Calculated properties

formula & space group & system & method & remark & result & expt. \\
\hline
B2NP & No. 122 & +0.5% biaxial strain in the (110) plane & DFT-PBEsol & - & V/N 9 Å^3/atom & - \\
face-centered cubic Ti & - & - & DFT-r2SCAN & - & electron-phonon coupling parameter 1.134; electron mean free path (EMFP) at 300 K 1.700 nm & Ti (hcp, P63/mmc): electron–phonon coupling constant 0.38 \\
BN & F-43m & +2.4% uniaxial strain along [001] & DFT-PBEsol & - & longitudinal sound velocity v_l (polycrystalline) 15.83 km s⁻¹; polycrystalline transverse sound velocity 10.44 km s⁻¹; Θ_D (elastic) 1876 K & unstrained BN (zinc blende, F-43m): longitudinal speed of sound 16000 m/s (orientational average, inelastic X-ray scattering), transverse speed of sound 11200 m/s (orientational average, inelastic X-ray scattering); unstrained BN (zincblende, F-43m): Debye temperature 1700 K \\
B2Ti & No. 191 & on the lattice of MgB2 & DFT-r2SCAN & - & electronic density of states near the Fermi level (within about 0.2 eV) 0.133 states/eV per atom & - \\
rhombohedral Al4C3 & - & -0.5% biaxial strain in the (0001) plane & MACE-MPA-0 (machine-learned potential) & - & energy difference ΔE with respect to the unstrained lattice 0.740 meV/atom; mean biaxial stress (tension positive) -2.053 GPa & - \\
ClNa & - & - & DFT (LDA) & - & V/N 21 Å^3/atom & volume 22.42 Å³/atom (295 K, diffraction) \\
MgSe2Zn & No. 156 & - & HSE06@PBE & - & calculated E_gap 2.6 eV & - \\
L12 ScAl3 & Pm-3m & - & DFT-PBE & - & electronic density of states near the Fermi level (within about 0.2 eV) 0.335 states/eV per atom; average v_F 7.094 10⁵ m/s & - \\
2H-CuInO2 & - & at 8 GPa & DFT-PBEsol & - & V/N 13 Å^3/atom & CuInO2 (R-3m) at ambient pressure: volume 13.60 Å³/atom (diffraction) \\
HfScN2 & P4/mmm & 1 + 1 superlattice & DFT-PBE & - & V/N 12 Å^3/atom & - \\
wurtzite BP & P63mc & - & mBJ & - & average electron effective mass 0.36 m0 & BP (zincblende, F-43m): electron mass 0.67 m_e (300 K) \\
rock-salt BaO & Fm-3m & - & DFT-PBEsol & - & direction-averaged hole mass m_h (harmonic mean) 0.962 m0; G_VRH 37.63 GPa; Young's modulus E in the Hill approximation 97.27 GPa; C11 136.1 GPa; C12 49.07 GPa & shear modulus 35.4 GPa, C11 126.1 GPa (experimental value quoted from Madelung's handbook), C12 48.1 GPa (single crystal, 293 K, ultrasonic) \\
CuAu-ordered AlGaN2 & - & - & DFT-PBEsol & - & calculated E_gap 2.8 eV & - \\
Al3NP2 & No. 156 & - & PET-OMAD-S (machine-learned potential) & without LO-TO splitting & top zone-centre optical mode 660 cm⁻¹ & - \\
GePt2SiTi2 & No. 115 & +6.75% shear strain between [001] and [110] & r²SCAN0 & - & calculated E_gap 2.2 eV & - \\
rock-salt InTe & - & - & PET-OMAD-S (machine-learned potential) & - & heat of formation -0.3 eV atom⁻¹ & InTe (I4/mcm): formation enthalpy -17.2 kcal/mol, or -0.373 eV/atom (298 K) \\